Calculated properties

tetragonal Ca2CuFeO4 (P4/mmm)
functional: rigid-ion Morse (force field)
remark: doubtful: it relaxed to a cell whose proportions differ from the given one's by over 8%
bulk modulus: 139 GPa

SnGe2Si2 (Cm)
functional: GFN1-xTB (tight binding)
bulk modulus: 74 GPa

monoclinic ordered TiTa0.5Nb0.5W2 (P2/m)
functional: PET-OMat-S (machine-learned potential)
bulk modulus: 206 GPa

ZrGeO4 (Pmn21)
functional: CHGNet 0.3.0 (machine-learned potential)
bulk modulus: 191 GPa
measured: ZrGeO4 (I41/a): bulk modulus = 238 GPa

tetragonal TiCrC2 (P4/mmm)
functional: MACE-MPA-0 (machine-learned potential)
remark: not the ground state
bulk modulus: 263 GPa

tetragonal ordered Ta0.5Nb0.5N (P4/mmm)
functional: PET-MAD-S 1.6 (machine-learned potential)
bulk modulus: 269 GPa

trigonal Ag2ScAlO4 (P-3m1)
functional: DFT (PBE)
bulk modulus: 134 GPa

B20 NiSi (P213)
functional: MACE-MPA-0 (machine-learned potential)
bulk modulus: 188 GPa
measured: bulk modulus = 161 GPa (powder, diamond anvil cell XRD at room temperature)

tetragonal KC (I4_1/acd)
functional: DFT-LDA
bulk modulus: 27 GPa

beta-K2Hg3Sn2S8
functional: PET-OMat-S (machine-learned potential)
bulk modulus: 14 GPa

trigonal magnesium germanium nitride (P3m1)
functional: DFT (PBE)
bulk modulus: 128 GPa

trigonal germanium carbide (P3m1)
functional: GFN1-xTB (tight binding)
bulk modulus: 160 GPa

Hf2TaNb2C5 (C2/m)
functional: PET-OMat-S (machine-learned potential)
bulk modulus: 269 GPa

monoclinic NiPdGeSi (Pm)
functional: PET-OMat-S (machine-learned potential)
bulk modulus: 138 GPa

cubic ordered Ba0.5Sr0.5TiO3 (Fm-3m)
functional: MACE-MPA-0+D3(BJ) (machine-learned potential)
bulk modulus: 181 GPa

bcc tungsten
functional: LAK
bulk modulus: 306 GPa
measured: bulk modulus = 311 GPa (bcc, single crystal, 300 K, adiabatic)

rhombohedral Mo2CSi (R-3m)
functional: PET-MAD-S 1.6 (machine-learned potential)
bulk modulus: 207 GPa

trigonal BiGa3Al2N6 (P3m1)
functional: PET-MAD-S 1.6 (machine-learned potential)
bulk modulus: 166 GPa

trigonal ordered In0.5Al0.5N (P3m1)
functional: DFT-LDA
bulk modulus: 167 GPa

cubic Zn2Ge (Fm-3m)
functional: DFT (PBEsol)
bulk modulus: 72 GPa

MoReP2 (P-3m1)
functional: SevenNet-l3i5 (machine-learned potential)
bulk modulus: 211 GPa

KSnP (P63mc), on the lattice of KSnAs
functional: r2SCAN meta-GGA
bulk modulus: 23 GPa

rhombohedral ordered Mg0.6Zn0.4O (R-3m)
functional: DFT (PBE)
bulk modulus: 155 GPa

tetragonal Fe2PtNi9 (P4/mmm)
functional: PET-OMat-S (machine-learned potential)
bulk modulus: 186 GPa

monoclinic Al5Co2MnPtAu (Pm)
functional: PET-OMat-S (machine-learned potential)
bulk modulus: 139 GPa

monoclinic VMoH (Cm)
functional: PET-OMat-S (machine-learned potential)
bulk modulus: 207 GPa

zinc-blende cadmium selenide
functional: DFT (PBEsol)
bulk modulus: 52 GPa
measured: CdSe (P63mc): bulk modulus = 53 GPa

beta-AgMgSb (P4/nmm)
functional: DFT (PBE)
bulk modulus: 50 GPa

tetragonal SnC3 (P-4m2)
functional: PET-OMAD-S (machine-learned potential)
bulk modulus: 200 GPa

orthorhombic ordered In0.25Ga0.25Al0.5Sb (Pmm2)
functional: MACE-MPA-0+D3(BJ) (machine-learned potential)
bulk modulus: 54 GPa

greenockite (cadmium(II) sulfide)
functional: DFT (PBEsol)
bulk modulus: 62 GPa
measured: bulk modulus = 62.7 GPa (greenockite, single crystal, 298 K, adiabatic)

tetragonal GeCS4 (I-4)
functional: DFT (PBEsol)
bulk modulus: 35 GPa